Simulation summary

[an estimate of Ce³⁺'s light (PBEsol ΔSCF and a learned potential's force constants)] triclinic Na2Ba3Sr3Ca2B6N12 [P-1]: predicted Stokes shift ΔS of the Ce³⁺ activator = 0.37 eV, est. emission FWHM per band (Ce³⁺ doublet, 300 K) = 255 meV
[DFT-r2SCAN] monoclinic Ta3V10S24 [Cm]: ΔHf = -1.14 eV atom⁻¹
[r2SCAN+rVV10] trigonal CsTi9B12Sb6 [P-31m]: magnetic moment = 0.00 μ_B/atom
[DFT-PBEsol] orthorhombic TaVBC [Cmcm]: atomic volume = 10.0 Å3/atom
[DFT-r2SCAN] tetragonal CuTcO4 [I-4]: ΔHf = -1.25 eV atom⁻¹
[DFT-r2SCAN] CsAlGeO4 [Pmma]: ΔHf = -2.42 eV atom⁻¹
[DFT-r2SCAN] cubic PtCu3 [Pm-3m]: magnetic moment = 0.00 μ_B/atom
[r2SCAN+rVV10] Sr5Bi2Te2 [Cmce], neutral Te vacancy, Te-rich: defect formation energy = 4.52 eV
[DFT-r2SCAN] hexagonal TaNb2CdP2S2 [P-6m2]: crystallographic density Dx = 6.87 g/cc, energy relative to the most stable decomposition products = 45 meV/atom, cohesion energy = 5.33 eV atom⁻¹, total density of states (TDOS) at EF = 0.29 per eV per atom
[DFT-r2SCAN] Pa2CuAu3 [Fmmm]: ΔHf = -0.47 eV atom⁻¹
[DFT-r2SCAN] orthorhombic LaPtIn2 [Cmcm], (010) facet: workfunction = 3.07 eV
[r2SCAN+U] cubic Zn2Fe3RhO8 [P4_332]: atomic volume = 10.8 Å3/atom
[DFT-r2SCAN] orthorhombic AgMg2InS4 [Pmn2_1]: shear modulus = 18 GPa, modulus of elasticity = 48 GPa
[DFT-r2SCAN] hexagonal TlTa6Se8 [P-6], (21-30) facet: surface energy per unit area = 0.77 J/m^2
[DFT-HSE06] Sn12Ge2IrTaO32 [Fmmm]: atomic volume = 11.6 Å3/atom
[DFT-r2SCAN] Cs2SnF4 [Cmcm]: shear modulus = 8 GPa, modulus of elasticity = 19 GPa
[r2SCAN+rVV10] Hf10Ta2Be4HgSi8Te4 [C2/m]: ΔHf = -0.73 eV atom⁻¹
[DFT-r2SCAN] tetragonal MnIr3PtGa3 [I4_1/amd]: crystallographic density Dx = 15.26 g/cc, energy relative to the most stable decomposition products = 38 meV/atom, cohesion energy = 5.36 eV atom⁻¹, total density of states (TDOS) at EF = 0.25 per eV per atom
[DFT-r2SCAN] orthorhombic ScAu2Ga [Cmcm]: shear modulus = 35 GPa, modulus of elasticity = 96 GPa
[r2SCAN+rVV10] cubic Cd30SnSe24S8 [P-43m], (111) facet (remark: may be polar): surface energy per unit area = 0.82 J/m^2
[the study of adsorption in HSE06 (starting from r2SCAN's structures)] triclinic Hf10TaNbSi20As4 [P-1], (100) facet: adsorption energy E_ads of H at the HSE06 level = -0.50 eV, adsorption energy E_ads of OH calculated with the HSE06 hybrid functional = 0.23 eV, HSE06 adsorption energy of H relative to that of OH = -0.73 eV
[DFT-r2SCAN] monoclinic BaHfV2O8 [C2/m], (101) facet: surface energy per unit area = 0.54 J/m^2
[DFT-HSE06] tetragonal zinc nickel cyanide [P4_2/mcm]: theoretical Eg^dir = 5.36 eV
[DFT-r2SCAN] SrSn [Cmcm]: magnetic moment = 0.00 μ_B/atom